Simulation summary

At the DFT-PBEsol level, tetragonal Mo3 W1 (P4/mmm) (-0.75% equibiaxial strain in (001)) shows a volume of 15.3 Å³ per atom.
At the rigid-ion Morse (force field) level, tetragonal titanium orthosilicate (I4_1md) shows a volume of 9.4 Å³ per atom.
According to SevenNet-0 (machine-learned potential), FePtMn2 (F-43m) has a volume of 13.6 Å³ per atom.
According to DFT-PBE, SrCaZrTiO6 (P4/n) (-1.2% uniaxial strain along [110]) has a volume of 12.7 Å³ per atom.
According to SevenNet-l3i5 (machine-learned potential), In (Im-3m) (+2% uniaxial strain along [111]) has a volume of 27.8 Å³ per atom. In the lab, unstrained In (I4/mmm) shows a volume of 26.02 Å³/atom (diffraction).
According to DFT-PBEsol, Na2TiO3 (C2/c) has a volume of 10.9 Å³ per atom.
At the PET-MAD-S 1.6 (machine-learned potential) level, orthorhombic Cd1 Cl1 Cs1 I2 (Pmmm) shows a volume of 37.3 Å³ per atom.
According to DFT-PBE, PtNiGeSi (Pm) (-1.5% biaxial strain in the (001) plane) has a volume of 14.4 Å³ per atom.
According to optB88-vdW, B2 SiRu has a volume of 12.9 Å³ per atom.
According to PET-OMat-S (machine-learned potential), rhombohedral Ag4 Se3 (R-3m) has a volume of 21.4 Å³ per atom.
According to GFN1-xTB (tight binding), hexagonal Nb1 S8 W3 (P-6m2) (+2% uniaxial strain parallel to [0001]) has a volume of 17.2 Å³ per atom.
At the PBE+D3(BJ) level, trigonal Se3 Sn2 Te1 (P3m1) shows a volume of 25.8 Å³ per atom.
According to DFT (LDA), LiSbSe2 (Cm) has a volume of 22.3 Å³ per atom.
At the DFT (r2SCAN) level, orthorhombic manganese distannide (Fddd) (remark: not the ground state; doubtful) shows a volume of 21.5 Å³ per atom. In experiments on MnSn2 (I4/mcm), the volume is 20.13 Å³/atom (diffraction).
At the EAM (force field) level, TiMo (Cmmm) (remark: doubtful: it relaxed to a cell whose proportions differ from the given one's by over 8%) shows a volume of 16.5 Å³ per atom.
At the MACE-MPA-0 (machine-learned potential) level, rhombohedral Cl1 F3 Sr2 (R3m) (at a pressure of 2 GPa) shows a volume of 19.7 Å³ per atom.
At the DFT-PBE level, rhombohedral Cd1 Te2 Zn1 (R3m) (-2.4% equibiaxial strain in (0001)) shows a volume of 31.8 Å³ per atom.
According to MACE-MPA-0+D3(BJ) (machine-learned potential), orthorhombic manganese(II) selenide (Cmc2_1) (remark: doubtful) has a volume of 25.4 Å³ per atom. When MnSe (P63mc) is measured, the volume is 24.70 Å³/atom (diffraction).
At the SevenNet-0 (machine-learned potential) level, Sr2CrReO6 (Fm-3m) (-2.4% biaxial strain in the (111) plane) shows a volume of 12.2 Å³ per atom.
According to DFT-PBEsol, HfNb3N4 (P-6m2) has a volume of 10.6 Å³ per atom.
According to DFT-PBEsol, rhombohedral As1 Mg6 Sb3 (R-3m) has a volume of 27.3 Å³ per atom.
At the DFT-PBEsol level, hexagonal tantalum diboride shows a volume of 9.1 Å³ per atom. As measured, it has a volume of 8.98 Å³/atom (diffraction).
At the rigid-ion Morse (force field) level, orthorhombic Ge1 O4 Zr1 (Cmmm) shows a volume of 11.1 Å³ per atom. In experiments on Ge1 O4 Zr1 (I41/a), the volume is 10.41 Å³/atom (diffraction).
At the DFT (r2SCAN) level, trigonal C4 Hf3 Nb3 (P3m1) (at a pressure of 5 GPa) shows a volume of 13.9 Å³ per atom.